DFT results

Ga2AlP2Sb in P3m1, at 3 GPa by r2SCAN => computed minimum direct band gap 0.252 eV
GeN$_{4}$Sc$_{2}$Zn in I$\bar{4}$, tetragonal, +0.8% isotropic strain within the (110) plane by r2SCAN+D3(BJ)-ATM => average high-frequency dielectric constant 6.083, long-wavelength index of refraction (isotropic average) 2.466
Ge$_{3}$Pd$_{3}$TaTi$_{2}$ in Amm2, orthorhombic by PBEsol => Debye temperature from elastic constants 385.7 K
BaO$_{6}$PbW in P312, trigonal, external pressure of 2 GPa by PET-OMat-S (machine-learned potential) => cell volume per atom 16.8 Å^3/atom
8H-silicon carbide, under uniaxial strain of +3% in the [0001] direction by PBEsol => cell volume per atom 10.6 Å^3/atom [expt.: unstrained SiC (8-layer polytype, P63mc): volume = 10.34 Å³/atom (diffraction)]
As$_{2}$K$_{2}$MgZn in P$\bar{4}$m2, tetragonal by MS2 => electron effective mass m* 0.13 mₑ
Al$_{4}$As$_{3}$Bi$_{2}$Ga in R3m, rhombohedral by PBEsol => elastic tensor component C$_{44}$ 25.87 GPa, ν$_{H}$ 0.284, longitudinal sound velocity v$_{l}$ (polycrystalline) 4.262 km s⁻¹, shear sound speed (polycrystalline) 2.342 km s⁻¹, Debye temperature from elastic constants 261.8 K
GaMn$_{2}$Y$_{2}$ in Cmmm, orthorhombic by r2SCAN => average DOS within approximately ±0.2 eV of the Fermi level 0.821 states/eV per atom
Pb$_{3}$S$_{5}$SeSn$_{3}$ in Cm, monoclinic, -1.5% isotropic strain within the (100) plane by PBEsol => E$_{strained}$ − E$_{unstrained}$ 2.917 meV atom⁻¹, avg. in-plane stress (+ = tension) -1.256 GPa
AlNb$_{2}$Sc in P4/mmm, tetragonal by r2SCAN => ħω_p (directional average) 3.525 eV, bare in-plane plasma frequency ω$_{p}$,ab 3.400 eV, unscreened plasma frequency along c 3.763 eV, direction-averaged ρλ 16.59 10⁻¹⁶ Ω m², resistivity–mean free path product in the basal plane 17.55 10⁻¹⁶ Ω m², ρ$_{0}$ × λ (∥ c) 14.94 10⁻¹⁶ Ω m²
Au$_{2}$In$_{2}$Se$_{3}$Te in C2, monoclinic by r2SCAN => cell volume per atom 28.8 Å^3/atom
2H-barium nickelate, +2% isotropic strain within the (0001) plane by r2SCAN50 => computed energy band gap 6.12 eV
TiMoSe3Te in P3m1 by rVV10 => computed energy band gap 0.00 eV
Cd$_{2}$CsP$_{2}$Rb in P4mm, tetragonal by r2SCAN+D4+SOC => orientationally averaged effective hole mass (harmonic average) 0.534 mₑ
NbS$_{3}$SeSn in P3m1, trigonal by rVV10 => formation energy per atom -0.70 eV/atom
Cr2NNiPt in P4/mmm by HSE06 => cell volume per atom 12.4 Å^3/atom
Al$_{2}$GaN$_{4}$Sc in Cmmm, orthorhombic, under uniaxial strain of -1.5% in the [100] direction by LDA => computed minimum direct band gap 2.236 eV
Ca2PtAu5Al4 in Cmmm by PBEsol (remark: doubtful) => average DOS within approximately ±0.4 eV of the Fermi level 0.418 states/eV per atom
GeNZr$_{2}$ in P6$_{3}$/mmc, hexagonal by HSE03+SOC => average DOS within approximately ±0.2 eV of the Fermi level 0.351 states/eV per atom
β-molybdenum trioxide in P2$_{1}$/c, monoclinic by HISS => computed energy band gap 3.53 eV [expt.: MoO3 (Pnma): band gap = 2.9 eV (direct)]
Ag$_{4}$LaSi$_{2}$ in I4/mmm, tetragonal by PBEsol => average DOS within approximately ±0.2 eV of the Fermi level 0.333 states/eV per atom
Bi$_{2}$OPb$_{4}$ in I4/mmm, tetragonal by vdW-DF-cx => formation energy per atom -0.27 eV/atom
Al$_{3}$V$_{2}$Zn$_{3}$ in C222, orthorhombic by HSE06 (remark: doubtful) => G$_{VRH}$ 69.29 GPa, Hill Young's modulus E$_{H}$ 170.6 GPa, ω$_{max}$(Γ) of the simulation cell 343.6 cm-1, ν$_{H}$ 0.231, longitudinal sound velocity v$_{l}$ (polycrystalline) 6.095 km s⁻¹, shear sound speed (polycrystalline) 3.606 km s⁻¹
Mg$_{4}$O$_{5}$Zn in I4/mmm, tetragonal, +2.4% isotropic strain within the (001) plane by HSE06 => computed minimum direct band gap 5.260 eV